NaTlS in P4/nmm, no. 129, cell parameters taken from AgTlS by r²SCAN+rVV10 => average distance from each atom to its closest neighbor 2.860 Å, mean distance between the sodium site and the 8 closest atoms 2.818 Å
ordered Hf$_{0.75}$Ti$_{0.25}$Se$_{1.25}$Te$_{0.75}$ in P3m1, no. 156 by PBEsol+DMFT => maximum PM-phase persistent d-shell moment 0.105 μ_B, maximum short-time (τ = 0) d-shell moment 1.494 μ_B, quasiparticle mass enhancement 1.084
fluorite-type platinum dialuminide in Fm-3m, no. 225, -2.4% strain applied along the [111] axis by MEAM (force field) => E(ε) − E(0) 8.024 meV atom⁻¹, uniaxial stress (+ tensile, − compressive) -6.282 GPa
RbTaO3 in R-3 by GGA-PBEsol => formation energy per atom -2.67 eV per atom
HfMoSn$_2$S$_8$ in C2/m, no. 12 by GGA-PBEsol (remark: without LO-TO splitting) => highest-frequency Γ mode without LO–TO splitting 337 cm-1
Ta$_2$WAl in Fm-3m, no. 225 by PET-OMAD-S (machine-learned potential) (remark: without LO-TO splitting) => highest-frequency Γ mode without LO–TO splitting 312 cm-1
orthorhombic lanthanum orthotantalate, (010) in-plane biaxial strain of -3.6% by r²SCAN => wavenumber of the lowest-lying optical phonon at the Brillouin zone centre (negative if imaginary) 49.98 cm-1, direction-averaged optical dielectric constant 4.661, n$_{avg}$ (long-wavelength limit, mean over directions) 2.159 [lab value: unstrained LaTaO4 (monoclinic P21/c): electronic permittivity = 4.63 (ceramic, 300 K, infrared reflectivity fit)]
Hf$_2$CrIn in P4/mmm, no. 123, +2.4% [100] uniaxial strain, lateral dimensions fixed by r²SCAN (remark: doubtful: differences from other cells or methods may come from unequal k-meshes, smearings or other settings; without LO-TO splitting) => highest-frequency Γ mode without LO–TO splitting 212 cm-1
IrCuZnGa in I-4m2, no. 119 by PET-OMAD-S (machine-learned potential) => cell volume per atom 13.2 A^3/atom
ordered Ba$_{0.75}$Sr$_{0.25}$ClBr in I4mm, no. 107 by GGA-PBEsol => formation energy per atom -2.50 eV per atom
YScTi in I4mm, no. 107 by SevenNet-l3i5 (machine-learned potential) => formation energy per atom 0.16 eV per atom
Ga$_3$B$_4$P$_7$ in I-4m2, no. 119, (100) in-plane biaxial strain of -2% by GGA-PBEsol => cell volume per atom 14.4 A^3/atom
ordered Ga$_{0.5}$Al$_{0.5}$N in R-3m, no. 166, strained +1.5% in shear between [0001] and [1-100] by MACE-MPA-0 (machine-learned potential) => E(ε) − E(0) 0.657 meV atom⁻¹, σ$_{shear}$ 1.553 GPa
SrNi$_2$In$_2$ in I4/mmm, no. 139 by HSE => theoretical band-gap energy 0.00 eV
BeZn$_3$Te$_4$ in P-43m, no. 215, (001) in-plane biaxial strain of -1.5% by r²SCAN => cell volume per atom 26.6 A^3/atom
ScNbO4 in C2/c, on the lattice of LuNbO4 by rSCAN => theoretical band-gap energy 3.74 eV [lab value: unstrained ScNbO4 (monoclinic wolframite-type, P2/c): band gap = 4.8 eV (powder, UV-vis diffuse reflectance)]